| Crystal | Symmetry | System | experimental value | Theory | Remark | Result |
|---|---|---|---|---|---|---|
| ordered Ge1.5Si1.5N4 | C2 | - | - | RPBE | - | calculated largest energy gap near the Fermi level 3.133 eV; calculated E_gap (HOMO-LUMO) 3.133 eV |
| ordered W0.5Mo0.5Te2 | P-6m2 | As_{Te} defect (next to 3 W), on 1 of 16 sublattice sites | - | rVV10 | - | calculated largest energy gap near the Fermi level 0.358 eV; calculated E_gap (HOMO-LUMO) 0.000 eV |
| Ba2ZrTiO6 | Fm-3m | Hf substituting for Ti, 1 in 4 | undoped Ba2ZrTiO6 (alloy, Pm-3m): band gap = 3.3 eV (diffuse reflectance) | r2SCAN0 | - | calculated largest energy gap near the Fermi level 5.040 eV; calculated E_gap (HOMO-LUMO) 5.040 eV |
| ordered Ga0.8Al0.2P0.2As0.8 | Cm | V_{Ga}[0] defect (site 4 of 4), supercell of 30 atoms | - | GGA-PBEsol | - | calculated largest energy gap near the Fermi level 0.900 eV; calculated E_gap (HOMO-LUMO) 0.000 eV |
| Si2GeN4 | P2_1/m | C_{N} defect (site 4 of 4), on 1 of 16 sublattice sites | - | PBE+D3(BJ) | - | calculated largest energy gap near the Fermi level 2.234 eV; calculated E_gap (HOMO-LUMO) 0.740 eV |
| Ga3P2As | Cmc2_1 | Zn_{Ga} defect (site 2 of 3), 8.33% Zn-doped | - | GGA-PBE | - | calculated largest energy gap near the Fermi level 1.111 eV; calculated E_gap (HOMO-LUMO) 0.000 eV |
| MgF2 | Imma | V_{F}[0] defect (2-fold site), supercell of 24 atoms | undoped MgF2 (P42/mnm): band gap = 12.0 eV | GGA-PBE | - | calculated largest energy gap near the Fermi level 4.473 eV; calculated E_gap (HOMO-LUMO) 0.749 eV |
| ordered In0.25Ga0.75Se | P3m1 | Se_{i}[0] defect, supercell of 32 atoms | - | HSE06@PBE | - | calculated largest energy gap near the Fermi level 1.049 eV; calculated E_gap (HOMO-LUMO) 1.049 eV |
| ordered CdS0.2Te0.8 | Cm | S_{i}[0] defect, supercell of 30 atoms | - | HSE06@PBE | - | calculated largest energy gap near the Fermi level 1.372 eV; calculated E_gap (HOMO-LUMO) 1.372 eV |
| MgAl2S4 | Fd-3m | - | MgAl2S4 (Pnma): band gap = 4.33 eV (single crystal, 13 K, optical absorption) | HSEsol | - | calculated largest energy gap near the Fermi level 3.395 eV; calculated E_gap (HOMO-LUMO) 3.395 eV |
| GaAlO3 | Cm | N_{O} defect (next to 3 Ga), 16.7% N-doped | GaAlO3 (alloy, R-3c): band gap = 6.45 eV (film, XPS energy-loss onset) | GGA-PBE | - | calculated largest energy gap near the Fermi level 1.898 eV; calculated E_gap (HOMO-LUMO) 0.177 eV |
| SrMg2As2 | P-3m1 | In_{Mg} defect, ε_biaxial = -3%, strain plane (0001) in the ordered-cell basis, In doping level 8.33% | - | HSE | - | calculated largest energy gap near the Fermi level 1.617 eV; calculated E_gap (HOMO-LUMO) 0.000 eV |
| NaAuF4 | I4/mcm | - | - | HSE06@PBE | doubtful | calculated largest energy gap near the Fermi level 4.121 eV |
| 6H-SiC | P63mc | As substituting for C (site 2 of 3), 4.17% As | undoped SiC (6H, P63mc): band gap = 3.0 eV (300 K, indirect) | r²SCAN | - | calculated largest energy gap near the Fermi level 0.509 eV; calculated E_gap (HOMO-LUMO) 0.000 eV |
| OsSi | R3 | with +1% equibiaxial strain applied parallel to (111) | unstrained OsSi (cubic FeSi type, P213): band gap = 0.34 eV (300 K) | HSEsol | - | calculated largest energy gap near the Fermi level 1.123 eV; calculated E_gap (HOMO-LUMO) 1.123 eV |
| kesterite-type Cu2ZnSiSe4 | - | - | Cu2ZnSiSe4 (orthorhombic, wurtzite-derived, Pmn21): band gap = 2.2 eV | DFT-LDA | - | calculated largest energy gap near the Fermi level 0.807 eV; calculated E_gap (HOMO-LUMO) 0.807 eV |